First-principles data

| Crystal | Symmetry | experimental value | Method | Remark | Result |
|---|---|---|---|---|---|
| NbTa2Hf | Immm | - | r2SCAN meta-GGA | - | heat of formation 0.07 eV atom⁻¹ |
| CaRu2SiP | I4mm | - | r2SCAN meta-GGA | - | mean atomic volume 16.3 Å³/atom |
| GaNbO4 | I41md | GaNbO4 (C2): volume 12.59 Å³/atom (diffraction) | r2SCAN meta-GGA | - | mean atomic volume 10.9 Å³/atom |
| C14H13N3 | P-1 | - | r2SCAN+rVV10 | - | average C Bader charge 0.20 e; average H Bader charge 0.08 e; average N Bader charge -1.31 e |
| Sn2Cr3Se8 | C2/m | - | r2SCAN meta-GGA | - | minimum chromium–selenium bond distance d_min 2.55 Å; minimum tin–selenium bond distance d_min 2.62 Å |
| Cu2Al2TeS3 | C2 | - | r2SCAN meta-GGA | - | C11 127 GPa; C12 63.8 GPa; C13 46.5 GPa; C22 107 GPa; C23 60.0 GPa; C33 118 GPa |
| FeTlCl3 | C2/m | - | r2SCAN+U+rVV10 | - | zz component of the Tl electric-field-gradient tensor in its principal axis system 5.10 ×10²¹ V/m²; asymmetry parameter η of the Tl EFG tensor 0.73; zz component of the Fe electric-field-gradient tensor in its principal axis system 15.0 ×10²¹ V/m²; asymmetry parameter η of the Fe EFG tensor 0.18 |
| Cd3CaO4 | Pm-3m | - | r2SCAN meta-GGA | - | mean atomic volume 13.2 Å³/atom |
| FeH2Br5 | P21/m | - | r2SCAN+U+rVV10 | - | mean atomic volume 29.1 Å³/atom |
| Tl3CoCl5 | I4/mcm | - | r2SCAN+U+rVV10 | - | Tl 6s orbital occupancy per atom 1.9; VBM-referenced center of mass of the occupied Tl 6s partial DOS -3.22 eV; Tl 6p orbital occupancy per atom 0.8; Co 3d orbital occupancy per atom 7.2; VBM-referenced center of mass of the occupied Co 3d partial DOS -3.46 eV; Cl 3p orbital occupancy per atom 5.5 |
| AgRh2Mg8 | Cmmm | - | r2SCAN meta-GGA | - | mean Mg Bader volume 7.7 Å³; mean Rh Bader volume 48.1 Å³; mean Ag Bader volume 49.6 Å³ |
| AuPdF6 | P-1 | - | r2SCAN shifted to the HSE06 gap | - | calculated absorption edge offset above Eg 0.52 eV; photon energy at which the direct absorption coefficient reaches 10 μm⁻¹ 2.35 eV; direct optical absorption coefficient α at λ = 589 nm 0.00 per μm; photovoltaic efficiency limit of a 0.5 μm film from direct optical transitions 13.0 % |
| Pd3CaGe2 | P6/mmm | - | r2SCAN meta-GGA | metallic, and in good metals electrons carry most of the heat | bulk/shear modulus ratio 2.52; vl 4.81 km/s; shear wave velocity 2.45 km/s; mean sound speed 2.75 km/s; Debye temperature (ΘD) 312 K; κL,min 0.78 W/mK |
| FeMn3Ta2 | P63/mmc | - | r2SCAN meta-GGA | - | heat of formation -0.08 eV atom⁻¹ |
| AuAg4Pd | C2/m | - | r2SCAN meta-GGA | - | ε″ (interband, 0.5 eV) 67; ε″ (interband, 0.75 eV) 38; ε″ (interband, 1 eV) 14; ε″ (interband, 1.25 eV) 8.0; ε″ (interband, 1.5 eV) 7.0; ε″ (interband, 2 eV) 8.6 |
| Y2S3O12 | C2/c | - | r2SCAN meta-GGA | - | zz component of the Y electric-field-gradient tensor in its principal axis system -6.37 ×10²¹ V/m²; asymmetry parameter η of the Y EFG tensor 0.87 |
| GaCu2Se2S | Cc | - | r2SCAN meta-GGA | - | occupied Se 4p band centre relative to EF -3.35 eV; S 3p orbital occupancy per atom 4.7; occupied S 3p band centre relative to EF -4.14 eV |
| MgNaPO4 | Pnma | - | r2SCAN meta-GGA | - | heat of formation -2.71 eV atom⁻¹ |
| In3Ta2Y4C3 | C2/c | - | r2SCAN meta-GGA | - | minimum tantalum–carbon bond distance d_min 2.13 Å; minimum yttrium–carbon bond distance d_min 2.48 Å; closest In–In contact distance 2.93 Å |
| PdCuTe4 | P2/m | - | r2SCAN+rVV10 | - | DOS at EF with SOC 0.58 per eV per atom |
| Mo2Cs3O6F3 | P63/mmc | - | HSE06 hybrid DFT | - | calculated direct gap Eg^dir 5.70 eV; calculated E_gap with SO coupling 5.69 eV |
| Mg2AgGa | P4/mmm | - | r2SCAN meta-GGA | - | Fermi-level DOS projected onto Ag 4d orbitals (per eV per Ag atom) 0.033; Fermi-level DOS projected onto Ga 4s orbitals (per eV per Ga atom) 0.12; Fermi-level DOS projected onto Ga 4p orbitals (per eV per Ga atom) 0.48 |
| PuAg2F6 | Immm | - | r2SCAN meta-GGA | - | mean atomic volume 15.0 Å³/atom |
| Bi2MnHo6 | P-62m | - | r2SCAN+rVV10 | - | plasma energy 1.59 eV; rms band velocity at the Fermi level 2.83 ×10⁵ m/s; λ × ρ0 60.7 ×10⁻¹⁶ Ω m²; minimum unscreened plasma frequency 1.23 eV; largest intraband plasma frequency 2.13 eV; ρλ along the most favorable axis 35.6 ×10⁻¹⁶ Ω m² |
| TiF4 | C2/c | - | r2SCAN+rVV10 | - | calculated direct gap Eg^dir 5.66 eV |
| RaNiO2 | Cmcm | - | r2SCAN+U | - | electron effective mass for density of states calculations 5.9 m0; 300 K effective density of conduction-band states NC 3.6e+20 per cm³; energy of the next conduction band above the lowest one 0.00 eV; effective mass of a hole (m*h) 1.8 m0; density of states effective mass of holes 3.0 m0; 300 K effective density of valence-band states NV 1.3e+20 per cm³ |
| Ca4Pd3Ag | P4/mmm | - | r2SCAN meta-GGA | - | B0 56 GPa |
| InRuLa2C | P4/mmm | - | r2SCAN meta-GGA | - | DOS at the Fermi level 0.49 per eV per atom |
| Sn2PtHf6 | P-62m | - | r2SCAN meta-GGA | - | CIELAB lightness L* 77; redness (a*) 2; b* (CIELAB color) 4; C* value in CIELAB color space 4 |
| NpRhSrO6 | P-31c | - | HSE06 hybrid DFT | - | calculated direct gap Eg^dir 1.86 eV; calculated E_gap with SO coupling 1.62 eV; calculated smallest same-k valence-to-conduction gap with SOC 1.62 eV |
| Zn3CoZr4 | P4/mmm | - | r2SCAN meta-GGA | - | calculated band gap 0.00 eV |
| CuMn2 | P-1 | - | r2SCAN meta-GGA | - | zz component of the Cu electric-field-gradient tensor in its principal axis system -1.84 ×10²¹ V/m²; asymmetry parameter η of the Cu EFG tensor 0.23; unsigned quadrupole coupling constant (QCC) of Cu 9.80 MHz; max. NQR freq. (Cu) 4.94 MHz |